{"formula": "O6RuSr2Ta", "sg": "No. 123", "xc": "DFT-PBEsol", "atomic volume [A^3/atom]": 12.6}
{"formula": "Cd4Hg2SSe5", "sg": "P3m1", "xc": "DFT-PBE", "atomic volume [A^3/atom]": 29.6}
{"formula": "In2Al8P5Sb5", "sg": "Cm", "case": "+4.5% uniaxial strain along [010]", "xc": "PET-OMAD-S (machine-learned potential)", "atomic volume [A^3/atom]": 25.7}
{"formula": "AlB3As4", "sg": "P-43m", "xc": "DFT-PBEsol", "atomic volume [A^3/atom]": 15.9}
{"formula": "magnesium tin nitride", "sg": "No. 156", "xc": "DFT (LDA)", "atomic volume [A^3/atom]": 14.0}
{"formula": "CuInW2O8", "sg": "P2", "case": "-1% uniaxial strain along [001]", "xc": "DFT-PBEsol", "atomic volume [A^3/atom]": 11.5, "experimental value": "unstrained CuInW2O8 (C2/c): volume = 11.68 Å³/atom (diffraction)"}
{"formula": "C3Ge2Si5", "sg": "No. 119", "xc": "DFT-PBEsol", "atomic volume [A^3/atom]": 13.8}
{"formula": "ordered Mg0.5Zn0.5Te", "sg": "No. 8", "case": "Cm order with 54% unlike pairs", "xc": "PET-OMat-S (machine-learned potential)", "atomic volume [A^3/atom]": 32.0}